Simulation summary

When Au2Cr (No. 69) is calculated with MS-B86bl, the net magnetic moment is 0.0 μB/atom.
When CoNi (R-3m) is calculated with DFT-LDA, the net magnetic moment is 1.1 μB/atom. Experiment gives CoNi (alloy, Fm-3m) a saturation moment per atom of 1.235 μB (magnetic induction).
When PtCoF6 (No. 148) is calculated with PBEsol+SOC, the net magnetic moment is 0.4 μB/atom.
We ran r2SCAN+SOC on Ni4PdCr (No. 216) (remark: not the ground state) and found that its net magnetic moment is 1.0 μB/atom.
When NiCo2Fe3 (No. 10) is calculated with HSE06 hybrid DFT (remark: doubtful: the cell isn't fully relaxed), the net magnetic moment is 2.4 μB/atom.
We ran optB86b-vdW on WVSe2Te2 (No. 156) and found that its net magnetic moment is 0.1 μB/atom.
When V3NbY4Si4 (No. 121) is calculated with AM05, the net magnetic moment is 0.0 μB/atom.
We ran DFT-LDA on Zr3Ir6Fe2Co (C2/m) and found that its net magnetic moment is 0.3 μB/atom.